| formula | space group | case | functional | remark | result | experiment |
|---|---|---|---|---|---|---|
| ZnAl2SiN4 | I-42m | on the lattice of ZnAl2GeN4 | DFT (PBEsol) | - | elastic modulus C33 264.6 GPa; elastic modulus C44 165.3 GPa; Hill-averaged Poisson ratio 0.217; isotropic aggregate V_P 9.133 km/s; isotropic aggregate V_S 5.490 km/s; Debye temperature from elastic constants 816.0 K | - |
| Pb₃STe₂ | Immm | ε_biax = +1.5% in the (010) plane | mTASK | doubtful | electron band mass 0.20 m0 | - |
| Ga₃AlN₃P | Pm | - | PET-MAD-S 1.6 (machine-learned potential) | - | mean atomic volume 13.0 A^3/atom | - |
| BaMg₂Si₂O₇ | C2/c | - | r2SCAN meta-GGA | - | static relative permittivity 9.2 | - |
| Cu₂MnSiSSe₃ | Cm | - | TPSS | doubtful: it includes the strain energy of another functional's geometry | heat of formation -0.34 eV atom⁻¹ | - |
| CsCu₂P | I4₁/amd | pressure: 1 GPa | DFT (PBEsol) | - | calculated minimum direct band gap 0.947 eV | - |
| Al | Fm-3m | - | MS2 | - | mean atomic volume 16.1 A^3/atom | volume = 16.60 Å³/atom (diffraction) |
| InGeP | P6₃mc | ε_biax = -4.5% in the (112̄0) plane | DFT-LDA | - | density of electronic states g(E) within roughly 0.2 eV on either side of the Fermi level 0.330 states/eV per atom | - |
| NaGeBiTe3 | P3m1 | +2% uniaxial strain along [0001] | PET-OMat-S (machine-learned potential) | - | mean atomic volume 32.1 A^3/atom | - |
| UAsSb | P4/nmm | - | PBEsol+D3(BJ) | - | magnetization M 0.00 μB/atom | - |
| HfTi₂Si₃ | C2/c | - | HSE12s+SOC | doubtful: it includes the strain energy of another functional's geometry | energy relative to the ordered C2 structure 1.763 meV/atom | - |
| TaPt₄S₆Se₄ | P3m1 | - | BEEF-vdW | - | calculated E_gap 0.00 eV | - |
| Ga₂Sb₂NP₃ | P3m1 | - | r2SCAN meta-GGA | - | density of electronic states g(E) within roughly 0.2 eV on either side of the Fermi level 0.183 states/eV per atom | - |
| C₃₆H₃₂O₄ | P1̄ | pressure: 3 GPa | r2SCAN+D3(BJ) | - | mean atomic volume 7.9 A^3/atom | C36H32O4 (P-1) at ambient pressure: volume = 9.74 Å³/atom (293 K, diffraction) |
| Nb₈Ru₃Zn | P4/mmm | - | MACE-MPA-0 (machine-learned potential) | - | lowest ω_opt(Γ) (< 0 if imaginary) 33.67 cm⁻¹ | - |
| InGaAl₃Sb₅ | R3m | ε_biax = -3% in the (0001) plane | r2SCAN meta-GGA | - | calculated E_gap 0.66 eV | - |
| dicobalt germanide | Pnma | non-spin-polarized | HSE12s | - | calculated E_gap 0.00 eV | Co2Ge (hexagonal, P63/mmc): band gap = 0 eV (metallic, no gap) |
| SrCuMnGe2 | I-4m2 | - | DFT (PBEsol) | - | volumetric mass density 6.310 g/cc; nearest-neighbor distance averaged over all atoms 2.622 Å; a-axis lattice constant 4.209 Å; cell parameter along the c axis 10.44 Å; avg. NN distance at the Cu site (4 neighbors) 2.463 Å | - |
| Ba₂AlO₄ | I4/mmm | - | r2SCAN+D4 | - | mean atomic volume 14.5 A^3/atom | - |
| In5GaAs2Sb4 | Cm | +0.5% biaxial strain in the (010) plane | PET-OMat-S (machine-learned potential) | - | mean atomic volume 33.2 A^3/atom | - |
| antimony selenobromide | P3m1 | P3m1 chemical order, 38% hetero-pairs | r2SCAN+D3(BJ) | - | volumetric mass density 5.175 g/cc; nearest-neighbor distance averaged over all atoms 2.850 Å; a-axis lattice constant 4.018 Å; cell parameter along the c axis 25.76 Å | SbSeBr (Pnma): density = 5.57 g/cm³ (298 K, X-ray) |
| cesium lead iodide | Cmcm | - | r2SCAN meta-GGA | - | mean atomic volume 47.0 A^3/atom | CsPbI3 (Pnma): volume = 44.51 Å³/atom (295 K, diffraction) |
| hexagonal ditantalum nitride | P3̄1m | under uniaxial strain of -2.4% in the [11̄00] direction | optPBE-vdW | - | calculated E_gap 0.00 eV | unstrained Ta2N (phase not stated): band gap = 0 eV (metallic, no gap) |
| AuGaSe₂ | P4₂/m | - | HSE06 hybrid DFT | - | calculated minimum direct band gap 3.799 eV; median energy of optical excitations 6.741 eV | - |
| NiS2 | P-3m1 | - | HSE06+D3(BJ) | - | calculated E_gap 0.00 eV | NiS2 (vaesite, Pa-3): band gap = 0.27 eV (300 K, approximate value) |
| VCrMnGe | F4̄3m | under uniaxial strain of -1.2% in the [110] direction | WC | doubtful: differences from other cells or methods may come from unequal k-meshes, smearings or other settings | spin polarisation in the vicinity of the Fermi level -60.20 %; largest atomic spin magnetic moment 1.214 μ_B; E_MCA (positive: easy axis, negative: easy plane) -0.002 meV/atom; magnetocrystalline anisotropy energy density (positive for an easy axis) -0.026 MJ/m³ | - |
| CsMgAlP₂ | C2/m | - | PET-MAD-S 1.6 (machine-learned potential) | doubtful: the cell is unstable against strain in DFT | bulk modulus B_0 33 GPa | - |
| MgZnSn₂P₄O₁₆ | C2/m | ε_biax = -1.5% in the (001) plane | r2SCAN meta-GGA | - | maximum first-shell O–neighbour separation r_max 1.564 Å; ε_⊥ (normal to the (001) plane) 0.683 % | - |
| MnAu₂Ag₆ | P1̄ | - | optPBE-vdW | doubtful: it includes the strain energy of another functional's geometry | heat of formation 0.03 eV atom⁻¹ | - |
| Ag₈Fe | I4/mmm | - | SevenNet-l3i5 (machine-learned potential) | not the ground state | mean atomic volume 17.5 A^3/atom | - |
| Sr₂CaRhS₆ | P2₁/c | - | SCAN+rVV10 | - | calculated E_gap 0.00 eV | - |
| C₁₆H₂₂Br₆F₂N₂Si | P1̄ | - | BEEF-vdW | - | heat of formation -0.32 eV atom⁻¹ | - |